Compound  Symmetry  System  Method  Remark  Result  measured
CdMgSn2O6  R3  -2.4% biaxial strain in the (11-20) plane  HSE06  doubtful: it includes the strain energy of another functional's geometry  energy relative to the unstrained cell -0.131 meV/atom  -
Ge2SSe  -  two-dimensional crystal, +1.2% biaxial strain in its plane  PBE  -  ionization potential 4.84 eV  -
CaF2  Fm-3m  -  HSEsol  -  computed band gap 9.37 eV  band gap 12.0 eV
Sn2GeCdO4  -  two-dimensional crystal  PBEsol  -  lowest optical phonon at the zone centre (negative if imaginary) -163.5 cm⁻¹  -
Co3Pt2Ni3  P-4m2  +1.6% biaxial strain in the (001) plane  PBE  -  net magnetic moment 1.00 μB per atom  -
KSnO3  P4mm  -  MS2  -  computed band gap 0.00 eV  -
α-sodium disulfide  -  at 2 GPa  PBE  -  lattice constant a 7.507 Å; lattice constant c 5.271 Å; density 2.132 g/cm³; mean distance to the nearest neighbour 2.492 Å; shortest distance from S to its first shell of neighbours 2.126 Å; longest distance from S to its first shell of neighbours 2.148 Å  NaS (α, Na2O2 type, P-62m) at ambient pressure: density 2.01 g/cm³; NaS (P-62m) at ambient pressure: a = 7.629, c = 5.394 Å (X-ray rotation and powder photographs)
InGaS2  P-6m2  -  PBE+D3(BJ)  -  volume 23.7 Å³ per atom  -